Measurements on unstrained Ba2LaNbO6 (C2/m) find a volume of 16.10 Å³/atom (diffraction). According to LC-ωPBE, Ba$_2$LaNbO$_6$ (C2/m) (-2% uniaxial strain along [100]) has a volume per atom of 15.8 Å³/atom.
At the HSE level, CaC2N2Se2 (C2/c) (+3.6% uniaxial strain along [010], other dimensions held) shows a calculated band-gap energy of 4.05 eV.
According to r²SCAN, ScRhZn4 (F-43m) has a formation energy from the elements of -0.54 eV per atom.
At the HISS+SOC level, Cu2ZnGeS3Te (Cm) shows a frequency of the lowest Γ-point optical mode (negative values denote imaginary frequencies) of 76.09 1/cm.
At the HSE level, MnCo2Al (Fm-3m) (remark: doubtful) shows a volume per atom of 13.4 Å³/atom.
According to SevenNet-0 (machine-learned potential), CsLi$_2$Sb (Amm2) (remark: without LO-TO splitting) has a highest Γ-point phonon frequency of 438 1/cm.
At the HISS level, Zr$_2$AgIn (P4/mmm) shows a density of states N(E) averaged over approximately E$_F$ ± 0.2 eV of 0.723 states/eV per atom and a Fermi-surface average of v$_F$ of 3.726 10⁵ m/s.
At the WC level, Na$_2$HgBr$_2$I$_2$ (P1) (on the lattice of Ag2HgBr2I2) shows a calculated band-gap energy of 2.21 eV.
At the GGA-PBEsol level, MgRh$_6$Si$_4$ (P$\bar{6}$m2) (remark: without LO-TO splitting) shows a highest Γ-point phonon frequency of 432 1/cm.
At the optB88-vdW level, AuRhS$_2$ (R$\bar{3}$m) (remark: without LO-TO splitting) shows a highest Γ-point phonon frequency of 424 1/cm.
According to GGA-PBEsol, LaYCo (Immm) (+1.6% uniaxial strain along [100]) (remark: without LO-TO splitting) has a highest Γ-point phonon frequency of 187 1/cm.
At the GGA-PBEsol level, TiCuAl$_4$ (P4/mmm) shows a density of states N(E) averaged over approximately E$_F$ ± 0.2 eV of 0.615 states/eV per atom, a direction-averaged ω$_p$ of 4.875 eV, an ω$_p$ (basal plane) of 5.157 eV, a free-carrier plasma energy in the c direction of 4.254 eV, an orientation-averaged ρλ product of 11.81 10⁻¹⁶ Ω m² and an ab-plane ρ × λ of 10.64 10⁻¹⁶ Ω m².
At the AM05 level, W$_3$Zn$_2$CdMg$_6$ (Fmmm) (remark: doubtful: it includes the strain energy of another functional's geometry) shows a formation energy from the elements of 0.60 eV per atom.
As measured, GaN (phase not stated) at ambient pressure has a band gap of 3.4 eV (direct, approximate). According to DFT-LDA, gallium(III) nitride (P4$_2$/mnm) (at 4 GPa) has a calculated band-gap energy of 2.15 eV.
At the GGA-PBEsol level, Sr$_4$Sb$_2$O (I4mm) (-1.2% biaxial strain in the (001) plane) shows a volume per atom of 29.3 Å³/atom.
According to rMS-RPBEl, ScPtZn (Cmcm) has a volume per atom of 17.3 Å³/atom.
According to EAM (force field), NiCuAl$_2$ (Fm$\bar{3}$m) has an elastic stiffness coefficient c$_{11}$ of 57.94 GPa, an elastic stiffness coefficient c$_{12}$ of 66.11 GPa and an elastic stiffness coefficient c$_{44}$ of 55.95 GPa.
At the r²SCAN level, TiSi2-type titanium digermanide (-1% biaxial strain in the (100) plane) shows a frequency of the lowest Γ-point optical mode (negative values denote imaginary frequencies) of 96.17 1/cm.
According to vdW-DF2, ScAuO$_2$ (R$\bar{3}$m) has an elastic stiffness coefficient c$_{13}$ of 84.94 GPa, an elastic stiffness coefficient c$_{33}$ of 303.7 GPa, an elastic stiffness coefficient c$_{44}$ of 20.84 GPa, a ν$_H$ of 0.342, a longitudinal acoustic velocity (polycrystalline average) of 4.921 km s⁻¹ and a transverse acoustic velocity v$_T$ in polycrystalline form of 2.410 km s⁻¹.
At the r²SCAN level, CdZn$_2$Se$_2$Te (P3m1) shows a density of 5.503 g/cm^3, a ⟨d$_{NN}$⟩ of 2.537 Å, a cell parameter a of 4.194 Å, a unit-cell parameter c of 10.47 Å and a mean Cd-site bond distance (CN = 4) of 2.719 Å.
According to GGA-PBEsol, Ti$_3$ZnAl$_2$ (P4/mmm) (remark: without LO-TO splitting) has a highest Γ-point phonon frequency of 312 1/cm.
At the PBE0 level, Al2SiTe (I-42d) (+0.75% shear strain between [001] and [100]) shows a frequency of the lowest Γ-point optical mode (negative values denote imaginary frequencies) of 80.61 1/cm.
According to r²SCAN, SiGe (P3m1) (+1.5% biaxial strain in the (0001) plane) has a cell parameter a of 3.973 Å, a unit-cell parameter c of 15.98 Å, a density of 3.827 g/cm^3, a ⟨d$_{NN}$⟩ of 2.410 Å, a shortest Si–neighbor distance in the first coordination shell of 2.401 Å and a maximum distance from Si to its first-shell neighbors of 2.427 Å.
According to SevenNet-0 (machine-learned potential), Ta$_2$NbWGe$_2$Si$_6$ (I4mm) has a volume per atom of 15.1 Å³/atom.
According to rVV10, V$_2$CrS$_6$ (P$\bar{3}$1m) (remark: doubtful: the cell and its end members may not have kept one structure) has an enthalpy of mixing ΔH$_{mix}$ from the P$\bar{3}$m1 end members VS$_2$ and CrS$_2$ of -2.734 meV/atom.
According to HSE, ordered Sn$_{0.6}$Si$_{0.4}$ (Imm2) has a frequency of the lowest Γ-point optical mode (negative values denote imaginary frequencies) of 41.15 1/cm.
According to HSE12, VWIrAu (Pmmm) has a volume per atom of 14.6 Å³/atom.
At the GGA-PBEsol level, KLi$_2$P (R3m) shows a volume per atom of 23.2 Å³/atom.
According to HSE, LaScNi$_2$Sn$_2$ (P$\bar{3}$m1) has a density of states N(E) averaged over approximately E$_F$ ± 0.2 eV of 0.316 states/eV per atom, a shear modulus (VRH average) of 49.27 GPa, a modulus of elasticity (Hill average) of 125.4 GPa, an elastic stiffness coefficient c$_{11}$ of 180.3 GPa, an elastic stiffness coefficient c$_{12}$ of 82.94 GPa and an elastic stiffness coefficient c$_{13}$ of 44.53 GPa.
At the HSE level, CsSnGaF6 (P1) (-2.4% uniaxial strain along [001]) shows a strain energy per atom of 0.533 meV/atom and a uniaxial stress (tension positive) of -0.362 GPa.
According to r²SCAN, ordered Mg$_{0.5}$Cd$_{0.5}$O (R3m) (at 2 GPa) (remark: doubtful) has a mean electronic dielectric constant ε$_∞$ of 3.979 and a n$_{avg}$ (long-wavelength limit, mean over directions) of 1.995.
According to AM05, ordered Cd$_{0.4}$Hg$_{0.6}$S$_{0.2}$Te$_{0.8}$ (R3m) has a formation energy from the elements of -0.27 eV per atom.